{"compound": "CsCl-type TlBr", "space_group": "Pm-3m", "experimental value": "zone-centre TO phonon = 43 cm⁻¹ (infrared reflectivity oscillator fit)", "method": "B3LYP", "remark": "negative for an imaginary frequency, so the structure is unstable in this method; without LO-TO splitting", "highest zone-center phonon [cm-1]": -22}
{"compound": "Mo2N", "space_group": "I41/amd", "method": "r2SCAN0", "magnetic moment [μB/atom]": 0.00}
{"compound": "trirutile-type nickel tantalate", "method": "HSEsol", "electronic permittivity": 4.85}
{"compound": "galena (PbS)", "space_group": "Fm-3m", "experimental value": "a = 5.93 Å (rock salt, 298 K)", "method": "r2SCAN-L", "lattice constant a [Å]": 5.987}
{"compound": "hexagonal rhenium diboride", "experimental value": "a = 2.9, c = 7.478 Å (diffraction)", "method": "vdW-DF2", "lattice constant a [Å]": 2.957, "lattice constant c [Å]": 7.599}
{"compound": "long-period superstructure epsilon-Cu3Sn", "experimental value": "Cu3Sn (phase not stated): formation enthalpy = -8 kcal/mol (298 K)", "method": "MACE-MPA-0 (a learned potential that was trained on PBE), at its own relaxed structure and not DFT's", "formation energy [eV/atom]": 0.01}
{"compound": "Bi6Cu3S10I", "space_group": "Pnma, No. 62", "experimental value": "volume = 23.98 Å³/atom (296 K, diffraction)", "method": "HSEsol", "volume [Å³/atom]": 23.2}
{"compound": "zinc-blende ZnS", "space_group": "F-43m, No. 216", "experimental value": "refractive index = 2.4 (cubic, at 632 nm, 298 K); ZnS (wurtzite, P63mc): size of the birefringence = 0.004 (single crystal, at 1400 nm)", "method": "PBE+D3", "remark": "of the electrons alone, at long wavelengths", "refractive index": 2.43, "birefringence": 0.000}